monoclinic Hf5S6Se4 in C2/m, no. 12, nanosheet, N = 2 layers / HISS / theoretical electronic band gap: 1.99 eV; vs measured: bulk HfS1.2Se0.8 (alloy, CdI2-type layered hexagonal, P-3m1): band gap 1.66 eV (300 K, optical absorption)